Simulation summary

| Formula | Symmetry | Case | Theory | Remark | Result | observed |
|---|---|---|---|---|---|---|
| InSbS | C2/m | - | DD-RSH-CAM with spin-orbit coupling | - | theoretical band gap 1.32 eV | - |
| RuW12Mo11O48 | Cmmm | - | r2SCAN+U | - | density 8.12 g/cm³ | - |
| Mo2Ce2C3 | C2/m | (31-1) surface plane | the study of a molecule's splitting in DFT (r2SCAN, on a path from the gas that only a learned potential relaxed) | on (31−1) | barrier to splitting gaseous H2 in r2SCAN 0 eV | - |
| MnGe2Se4 | Pnma | - | HSE06 | - | theoretical least direct gap 1.62 eV; theoretical band gap with spin-orbit coupling 1.46 eV | - |
| MnNiP2O7 | C2 | - | r2SCAN+U | - | magnetic moment 0.00 μB/atom | - |
| W2Pr2O9 | P2_1/c | - | HSE06 | 4f moments left out | magnetic moment 0.00 μB/atom | - |
| FeCo6 | R-3 | (0001) surface | r2SCAN | on (0001), next to Co | barrier to splitting gaseous N2 in r2SCAN 1.34 eV; barrier to splitting adsorbed N2 in r2SCAN 1.69 eV; transition-state energy for splitting N2 in r2SCAN 1.335 eV | - |
| Hg2GeTe4 | I-4 | - | r2SCANh | - | theoretical band gap 0.92 eV | band gap = 0.4 eV (polycrystal, Goldsmid-Sharp estimate from the measured Seebeck maximum) |